When Hf2GaSb3 [P-4m2] is calculated with r2SCAN, the elastic shear modulus is 67 GPa and the Young's modulus of elasticity is 165 GPa.

When the Hf4NiGa (211) surface [P4/mcc] is calculated with r2SCAN, the surface energy σ is 1.9 J m-2.

We ran r2SCAN on N_i in HfZr2C3 [P-3m1] and found that its change in total magnetic moment of the cell on adding one N atom is 0.00 μB.

When the Cu11Al9 (010) surface [P2/m] is calculated with r2SCAN (remark: on the CuAl side of (010), next to Al), the N2 dissociation barrier starting from the gas-phase molecule at the r2SCAN level is 0.82 eV.

When ThCr2Si2-type LaCo2Si2 is calculated with r2SCAN, the mean atomic volume is 16 A^3/atom. In experiments on it, the volume is 16.27 Å³/atom (diffraction).

We ran r2SCAN+U on Ni2Mn3O8 [C2/m] and found that its degree of elongation of the equilibrium particle shape is 1.01, its ECS flatness is 1.979, its Wulff area fraction of the main facet family is 36 %, its weighted surface energy of the Wulff shape is 1.14 J m-2, its formation energy of a 5-nanometer particle is -1.569 eV atom⁻¹ and its sphericity of the Wulff shape is 0.86.

We ran HSE06 on Sb2Te2S [R-3m] and found that its calculated Eg^dir is 0.47 eV.

When Bi2In2Se5 [P3m1] is calculated with G0W0 with spin-orbit coupling, the calculated VBM–CBM gap is 0.4 eV.

When BaRhAs [P63/mmc] is calculated with r2SCAN+rVV10, the total magnetic moment per atom is 0.0 μB/atom.

When the TiMoTc (041) surface [Cmcm] is calculated with r2SCAN+rVV10, the surface energy σ is 3.4 J m-2.

We ran band alignment (HSE06, as a correction to r2SCAN) on the (001) surface of Hg3W2O9 [P21/m] and found that its CBO with respect to cubic SiC (HSE06) is 0.73 eV, its HSE06 hole injection barrier from cubic SiC is 0.56 eV and its HSE06 limiting barrier height for carriers from cubic SiC at the most stable facet is 0.56 eV.

We ran G0W0@r2SCAN (with r2SCAN's spin-orbit coupling added) on Te17Se12 [P1] and found that its calculated spin-orbit-corrected G0W0 minimum direct gap is 1.01 eV and its calculated energy difference between the lowest direct and fundamental quasiparticle gaps (G₀W₀ including spin–orbit coupling) is 0.05 eV.

We ran r2SCAN on the (100) surface of cubic perovskite SrTaO3 [Pm-3m] and found that its electron work function is 2.5 eV.

When the Hf2CoGe2 (10-1) surface [C2/m] (spin polarisation off) is calculated with r2SCAN, the surface energy σ is 1.9 J m-2.

We ran r2SCAN+U ΔSCF, scaled to measurement on Y3Sc2Ga3O12 [Ia-3d] and found that its estimated lowest 4f→5d absorption energy of Ce³⁺ is 2.99 eV.

When the Pd5Zn2As (100) surface [Pbam] is calculated with r2SCAN, the surface energy σ is 1.2 J m-2.

We ran r2SCAN on ScAlSi [Cmcm] and found that its bulk elastic modulus is 104 GPa.

When NdZnSbO [P4/nmm] is calculated with r2SCAN, the mean atomic volume is 21 A^3/atom.

When AgPbBiTe3 [Imm2] is calculated with r2SCAN+rVV10, the mean atomic volume is 31 A^3/atom.

We ran r2SCAN+rVV10 on SnAs2 [Pa-3] and found that its mean atomic volume is 24 A^3/atom.

We ran the study of doping limits (r2SCAN, against HSE06's band edges) on Ba2HgS3 [Pnma] and found that its CBM energy minus n-type Fermi-level pinning energy is 0.29 eV and its E_pin(p-type) − E_VBM is 0.22 eV.

When Sc6GeS4 [Cmcm] is calculated with r2SCAN, the total magnetic moment per atom is 0.0 μB/atom.

We ran r2SCAN+rVV10 on the (001) surface of ZrSe3 [P21/m] and found that its IP is 5.6 eV.

When potassium calcium bromide (KCaBr3) [Pnma] is calculated with HSE06, the calculated VBM–CBM gap is 6.0 eV.